DFT results

MnGa₂Se₄ (I4̄, no. 82), uudd state by PBEsol+U => largest on-site spin moment 4.346 Bohr magnetons, energy relative to the ferromagnetically initialized state -1.889 meV per Mn atom; vs observed: MnGa2Se4 (I-4): ordered moment 4.8 μB (for Mn, neutron powder diffraction at 4.2 and 3 K)
Ba₂ZnMoO₆ (Fm3̄m, no. 225) by GGA-PBEsol => theoretical energy gap 2.20 eV
Cr2NiAg (P4/mmm), on the lattice of Cr2NiCu by HSE03 => net spin moment 0.00 μB per atom
AuRhGeS₄ (Imma, no. 74), -0.75% isotropic strain within the (100) plane by r²SCAN => average volume per atom 18.4 Å^3/atom
MoMn₃Te₈ (R3̄m, no. 166) by BEEF-vdW => net spin moment 0.81 μB per atom
AlGa (R-3m), -0.5% biaxial strain in the (0001) plane by GGA-PBEsol (remark: doubtful: the k-mesh, or the interpolation on it, may be too coarse) => frequency of the lowest Γ-point optical mode (negative values denote imaginary frequencies) 91.76 cm^-1
Nb₃Cr (P4/mmm, no. 123) by SevenNet-l3i5 (machine-learned potential) (remark: doubtful) => total energy with respect to the C2/m structure -58.23 meV/atom
C₁₂H₁₂Cl₄N₂Ni (P1̄, no. 2), at the lattice parameters of C₁₂H₁₂Cl₄N₂Pd by rVV10 => theoretical minimum direct energy gap 0.591 eV
Li₃YBi₂ (P3̄m1, no. 164) by r²SCAN => formation enthalpy -0.83 eV/atom
Cd₃Zn₃S₄Se₂ (C2/m, no. 12) by N12-SX => theoretical energy gap 0.78 eV
Ta₆CrMo₅ (Immm, no. 71), +3% isotropic strain within the (010) plane by HSE12 => theoretical energy gap 0.00 eV
TlCrO₂Cl₂ (Pmm2, no. 25), spins antiparallel between neighbouring (001) planes by HSE06 => largest on-site spin moment 2.671 Bohr magnetons
InSb (Cmcm, no. 63), -1% isotropic strain within the (010) plane by HSE06 => theoretical energy gap 0.00 eV; vs observed: unstrained InSb (ZnS type, F-43m): band gap 0.17 eV (298 K)
Ti3ZrS8 (R-3m) by r2SCAN0 => theoretical energy gap 1.64 eV
MnFeGe (Pmmn, no. 59) by HSE06 (remark: doubtful: it includes the strain energy of another functional's geometry) => formation enthalpy 0.02 eV/atom
Ti2NbAl5 (I4/mmm) by PET-OMat-S (machine-learned potential) => frequency of the lowest Γ-point optical mode (negative values denote imaginary frequencies) 153.0 cm^-1
Sr₂As₂O₂S₃ (C2/m, no. 12) by EV93 => theoretical minimum direct energy gap 1.588 eV
Cs2PdNiH6 (P-3m1) by TPSS (remark: doubtful: the gap is so narrow that the bands may be inverted) => hole conductivity effective mass (directional harmonic mean) 0.379 mₑ
HoSI (Pmmn, no. 59) by rev-vdW-DF2 => unit-cell parameter a 4.195 Å, lattice parameter b 5.353 Å, lattice constant c 8.878 Å, density 5.395 g/cm³, mean nearest-neighbor separation 2.816 Å; vs observed: a = 4.151 Å (single crystal, single-crystal X-ray diffraction, on the paper's own axes)
CuNbS3 (P21/m) by HSE06+D3(BJ) (remark: doubtful) => theoretical minimum direct energy gap 0.545 eV
La4Al2O (I4/mmm), +2.4% shear strain between [110] and [001] by HSE06 => theoretical energy gap 0.00 eV
VRu₂Ga (P4₂/mmc, no. 131) by r²SCAN => ΔE relative to the Fm3̄m configuration 72.11 meV/atom
Ga₈P₃Sb₅ (P3m1, no. 156) by HSE12s => theoretical energy gap 0.00 eV
UIrSb (F4̄3m, no. 216) by MACE-MPA-0 (machine-learned potential) => frequency of the lowest Γ-point optical mode (negative values denote imaginary frequencies) 110.6 cm^-1
1T-PtS₂ (P3̄m1, no. 164), shear strain of +2.25% between the [11̄00] and [0001] directions by HSE06+D3 => theoretical energy gap 1.30 eV; vs observed: unstrained PtS2 (P-3m1): band gap 0.7 eV (powder, quoted from Hulliger)
Rb₂FeF₅ (P4/mmm, no. 123), +3% uniaxial deformation along [001] by TASK => largest on-site spin moment 4.342 Bohr magnetons; vs observed: unstrained Rb2FeF5 (Pnma): ordered moment 3.4 μB (for Fe, extrapolated to low temperature, non-collinear, neutron diffraction)
chalcopyrite AgAlS2 (I-42d), at 3 GPa by HSE12 => theoretical energy gap 3.70 eV; vs observed: AgAlS2 (I-42d): band gap 3.19 eV (the energy of the direct band-edge exciton, at 300 K, by thermoreflectance spectroscopy, on a single crystal)
Hg₂SnSiP₄ (I4̄, no. 82), at the lattice parameters of Hg₂GeSiP₄ by r²SCAN => mean nearest-neighbor separation 2.320 Å, Sn-site bond length averaged over the 4 nearest neighbours 2.469 Å
Ca₃YNP₂ (Immm, no. 71), -1.5% uniaxial deformation along [001] by GW (G0W0@HSE06) => theoretical minimum direct energy gap 2.007 eV
TiCuB (P3̄m1, no. 164) by GAM => average volume per atom 11.8 Å^3/atom
CaCrF6 (R-3) by r2SCAN+rVV10 => formation enthalpy -3.35 eV/atom
Hf₆MoCo₅ (Immm, no. 71), at the lattice parameters of Ti₆MoCo₅ by GGA-PBEsol => density of electronic states g(E) within roughly 0.4 eV on either side of the Fermi level 0.703 states/eV per atom